DFT results

At the DFT (PBEsol) level, the (110) GaIr2W surface in P4/mmm (8.0 Å thin film) shows a γ_surf of 2.82 J/m².

At the r²SCAN+rVV10 level, Mn incorporated on the Sb sublattice in chalcostibite CuSbS2 (1 out of 8) shows a net spin magnetization integrated over the cell of 4.002 μB and a largest atomic spin magnetic moment of 4.170 μB.

According to optB88-vdW, Pb incorporated on the Sb sublattice (site 1 of 3) in Zn3AgBa2Sb4 in C222 (1 out of 12) has a mean density of states in a window of roughly ±0.4 eV centred on EF of 0.267 states/eV per atom.

At the DFT (PBEsol) level, GaPt3 in I4/mcm shows a V/N of 14.7 Å^3/atom. When GaPt3 (P4/mbm) is measured, the volume is 14.76 Å³/atom (diffraction).